CdSc4Hf(AsO4)6 (space group Imm2) | r2SCAN | volume: 12 Å³ per atom
Sc2CuSi (space group I4_1md) | r2SCAN+rVV10 | volume: 18 Å³ per atom
BaHfGe2O7 (space group P2_1/c) | r2SCAN | volume: 15 Å³ per atom
Sc2Zr3Ge5 (space group Cmcm) | r2SCAN | volume: 19 Å³ per atom
Zr36Ni11N12I (space group Pmm2) | r2SCAN | volume: 16 Å³ per atom
NaMgGeSe3 (space group C2/m) | r2SCAN+rVV10 | volume: 24 Å³ per atom
CsBOTe (space group R-3c) | r2SCAN+rVV10 | volume: 35 Å³ per atom
NaCl-type SnSe | r2SCAN+rVV10 | volume: 27 Å³ per atom [experimental value: volume 27.27 Å³/atom (diffraction)]